Simulation summary

hexagonal close-packed palladium (10$\bar{1}$0), 19.2 Å film by BLYP (remark: doubtful) → DOS near E$_{F}$ (about ±0.2 eV) 1.893 states/eV per atom
LuScO3 (space group P3m1), (11-20) surface, 5.1 Å film by DFT (LDA) → average nearest-neighbour interatomic distance 2.003 Å, z$_{max}$ − z$_{min}$ of the slab's atomic positions 3.998 Å, closest atom–atom distance 1.903 Å
Mg$_{2}$Zn intermetallic (space group C2/c, No. 15) by DFT (LDA) (remark: doubtful: it includes the strain energy of another functional's geometry) → formation energy 0.0 eV atom⁻¹
wurtzite-derived MoZn$_{3}$N$_{4}$ by rev-vdW-DF2 → atomic volume 12 Å^3/atom; vs experimental value: volume = 12.33 Å³/atom (295 K, diffraction)
AlGa$_{5}$AsSb$_{5}$ (space group Pmm2, No. 25), neutral Ga antisite on the Sb site (site 5 of 5), 24-atom cell by DFT-PBEsol → theoretical E$_{gap}$ (HOMO-LUMO) 0.000 eV
TiNbO$_{4}$ (titanium niobium oxide) (space group Cmmm, No. 65), (100) surface plane, 9.9 Å film by DFT-PBEsol → average nearest-neighbour interatomic distance 1.918 Å, z$_{max}$ − z$_{min}$ of the slab's atomic positions 9.114 Å, closest atom–atom distance 1.815 Å
SrAl$_{4}$ intermetallic (space group I4/mmm, No. 139), (100) surface plane, 8.8 Å film by DFT-PBE → DOS near E$_{F}$ (about ±0.2 eV) 0.429 states/eV per atom
CSi$_{2}$N$_{4}$ (010) (space group P2$_{1}$/m, No. 11), 6.9 Å film by DFT-PBE → ionization potential (IP) 5.2 eV
rock-salt magnesium sulphide (001) (space group Fm$\bar{3}$m, No. 225), 7.8 Å film by DFT-PBEsol → E$_{vac}$ − E$_{CBM}$ 2.9 eV
Fe (space group Fm-3m), (111) surface, 11.8 Å film by DFT-PBEsol (remark: doubtful) → DOS near E$_{F}$ (about ±0.2 eV) 1.958 states/eV per atom
RbGaF$_{4}$ (rubidium gallium fluoride) (space group I$\bar{4}$m2, No. 119), (100) surface plane, 11.1 Å film by HSE06@PBE → theoretical bandgap 7.4 eV
MoWO$_{6}$ (molybdenum tungsten oxide) (space group P4mm, No. 99) by PET-OMat-S (machine-learned potential) → maximum zone-centre phonon frequency ω$_{max}$ of the modelled cell 962.7 cm⁻¹
CrF$_{3}$ (chromium trifluoride) (space group R$\bar{3}$c, No. 167), Co substituting for Cr, 1 in 8 by DFT-r2SCAN → a 4.902 Å, c-axis lattice parameter 13.29 Å, average bond length at the dopant site (6 nearest neighbors) 1.935 Å, relative change in mean atomic volume 0.179 %
K3P (space group P63/mmc), (0001) surface, 5.1 Å film by DFT-PBE → E$_{vac}$ − E$_{CBM}$ 1.8 eV
Co$_{3}$Ag intermetallic (space group Pmmn, No. 59), (100) surface plane, 8.2 Å film by DFT-PBEsol → DOS near E$_{F}$ (about ±0.2 eV) 1.061 states/eV per atom, spin polarization near the Fermi level -74.89 %, largest single-site spin moment (m$_{max}$) 1.876 Bohr magnetons
ScGaN$_{2}$ (scandium gallium nitride) (space group R$\bar{3}$m, No. 166), (11$\bar{2}$0) surface plane, 9.3 Å film by DFT (LDA) → average nearest-neighbour interatomic distance 2.019 Å, z$_{max}$ − z$_{min}$ of the slab's atomic positions 7.737 Å, closest atom–atom distance 1.977 Å
Hf$_{4}$N$_{3}$ (hafnium nitride) (space group I4/mmm, No. 139), (100) surface plane, 11.2 Å film by DFT-PBEsol → vacuum work function 2.9 eV
rutile stannic oxide (001) (space group P4$_{2}$/mnm, No. 136), 6.5 Å film by DFT-HSE06 → theoretical minimum vertical band gap 2.219 eV; vs experimental value: bulk SnO2 (P42/mnm): band gap = 3.6 eV (300 K, optical)
hexagonal tungsten mononitride (11$\bar{2}$0) (space group P$\bar{6}$m2, No. 187), 5.7 Å film by DFT-PBE → surface energy γ 1.6 J/m^2
CaGe (calcium germanide) (space group Cmcm, No. 63), (001) surface plane, 15.7 Å film by DFT (LDA) → vacuum work function 3.5 eV
RbCuTe (space group P4/nmm), Zn substituting for Cu, under +1% of biaxial strain in the (001) plane, 25% Zn by PBEsol+U → theoretical largest energy gap near the Fermi level 0.576 eV, theoretical E$_{gap}$ (HOMO-LUMO) 0.000 eV
TaWGeSi3 (space group Amm2), (010) surface, 4.6 Å film by DFT-PBEsol → DOS near E$_{F}$ (about ±0.2 eV) 0.802 states/eV per atom
WMoGeSi3 (space group P4mm), Pb substituting for Ge, 1 in 4 by DFT-PBE → a 3.277 Å, c-axis lattice parameter 8.122 Å, average bond length at the dopant site (10 nearest neighbors) 2.800 Å, relative change in mean atomic volume 3.251 %
Na$_{2}$CsBO$_{3}$ (100) (space group Pmmn, No. 59), 11.7 Å film by DFT-PBE → ionization potential (IP) 4.0 eV